First-principles data

1. ZnBeO2 in #122: HSE06 with spin-orbit coupling where it matters, over all directions conduction-band effective mass 0.40 m0
2. V4O7F5 in #1: r2SCAN+U average volume per atom 12.5 A^3/atom
3. Sr3CaAu in #8: r²SCAN B_0 17 GPa
4. Dy3BiO3 in #12: r2SCAN+rVV10 formation energy -3.13 eV atom⁻¹
5. Pd8CuSb2 in #71, pair: Cu Pd: PET-MAD scaled to r2SCAN, in a cluster expansion on structures that the potential relaxed and DFT didn't order–disorder T_c (MLIP cluster expansion, rescaled to DFT) 1730 K, fractional antisite occupancy at 1000 K from a cluster expansion fitted to a machine-learning interatomic potential and scaled to DFT 12.1 %, ordering energy from an MLIP-based cluster expansion, scaled to DFT 50 meV atom⁻¹
6. ScZr3N in #221: r2SCAN, for the best-conducting or the mean polarisation (remark: above a zero of ε1 at 1.81 eV that is too damped to count) lowest plasmon energy ħω_p (highest-conductivity or averaged polarization) 6.83 eV
7. Ag2Au9In in #12: r²SCAN elastic shear modulus 20 GPa, Young's modulus E 56 GPa
8. Sr4SbAsO in I4mm, temperature: 300: Boltzmann equation in PET-MAD, on a structure that the potential relaxed and DFT didn't MLIP-BTE ⟨κ_lat⟩ at 300 K 1.82 W/(m K), lattice thermal conductivity along the most conductive direction at 300 K from the Boltzmann transport equation with a machine-learned potential 2.10 W/(m K), lowest principal lattice thermal conductivity (LTC) at 300 K from a phonon BTE calculation with a machine learning potential (MLP) 1.27 W/(m K), κ_ph anisotropy ratio (max/min, 300 K, MLFF + BTE) 1.65, MLIP-BTE average κ_lat at 300 K with no isotope scattering 1.83 W/(m K), average fractional linewidth Γ/ω at T = 300 K from the phonon BTE with an ML potential 3.30 %
9. AcRh6Sn4 in #187: r²SCAN net spin moment 0.00 μB/atom
10. CsErZnTe3 in #63, (130) surface plane: r2SCAN+rVV10 (remark: perhaps lowered by a distortion) surface energy γ 0.36 J m-2
11. CuHg2Te3 in #44, (100) surface plane: r2SCAN+rVV10 vacuum work function 5.31 eV
12. Mg2CdZn2Te5 in #119: Boltzmann equation in r2SCAN+rVV10 wave-like tunneling fraction of the lattice thermal conductivity at 300 K from the Boltzmann transport equation with r2SCAN 2.10 %, lattice thermal conductivity anisotropy κ_max/κ_min at 300 K (dispersion-corrected r2SCAN) 1.71, smallest principal value of the lattice thermal conductivity tensor at 300 K from r²SCAN with van der Waals interactions 3.79 W/(m K), mean phonon Γ/ω (r2SCAN+vdW, 300 K) 1.2 %, average lattice thermal conductivity at 300 K from the Boltzmann transport equation with r2SCAN 5.57 W/(m K)
13. full-Heusler Co2FeAl, j: 0.5, double counting: fixed, bands: r2scan, kelvin: 600: r2SCAN+DMFT at 600 K with J = 0.5 eV and a fixed double counting relative change in ρ at one-tenth of the assumed scattering rate 8 %, DMFT power factor in the paramagnetic state at 600 K 6.5 μW/(cm K²), κ_el (DMFT, PM phase, T = 600 K) 9.1 W/(m K)
14. La2Te in I4/mmm: r²SCAN density 6.95 g/cm^3, energy above the convex hull of competing phases 10 meV atom⁻¹, cohesive energy 4.59 eV atom⁻¹, D(E_F) 0.90 per eV per atom
15. Y5Mg4Ru4 in #87, element: Ru: a learned potential, harmonic, on a structure that the potential relaxed and DFT didn't lowest Γ-point optical phonon frequency from a machine-learned potential (negative if imaginary) 73 cm^-1, highest zone-centre mode wavenumber from an ML force field neglecting LO/TO splitting 288 cm^-1, lowest phonon frequency at cell-doubling wavevectors from a machine-learning potential (negative if imaginary) 40 cm^-1, most negative phonon frequency (MLIP, 0 if no imaginary modes) 0 cm^-1, maximum phonon frequency (machine-learning potential) 290 cm^-1, mean phonon frequency ⟨ω⟩ (MLIP) 154 cm^-1
16. MgZr3 in #223, (211) surface plane: r²SCAN surface energy γ 1.52 J m-2
17. InCrTeO6 in #163: HSE phonon MFP at 50% of cumulative κ_L at 300 K from the HSE06 Boltzmann transport equation 80.1 nm, fractional four-phonon scattering rate Γ_4/Γ_tot of heat-carrying phonons at 300 K from the HSE06 Boltzmann transport equation (BTE) 2.9 %
18. HfSiS in #129: optB86b-vdW average volume per atom 16.5 A^3/atom [experiment: volume 16.52 Å³/atom (diffraction)]
19. ZrV2Te4 in C2/m: r2SCAN+rVV10 formation energy -0.78 eV atom⁻¹
20. ScTe5 in #63: r2SCAN+D4 elastic shear modulus 11 GPa, Young's modulus E 28 GPa
21. SrZr3N4 in #166: r²SCAN elastic shear modulus 141 GPa, Young's modulus E 344 GPa
22. HfZrPt6 in #123: r²SCAN r.m.s. velocity on the Fermi surface 7.14 10⁵ m/s, a-axis plasma energy ħω_p 2.20 eV, plasma frequency along the b axis 2.20 eV, ħω_p,c 2.21 eV
23. alpha-titanium silicocarbide: GGA-PBEsol electron-phonon-coupling-weighted log-average phonon energy 33.9 meV, λ⟨ω²⟩ 541 meV²
24. Ac3AlS6 in #36: HSE theoretical energy band gap 3.35 eV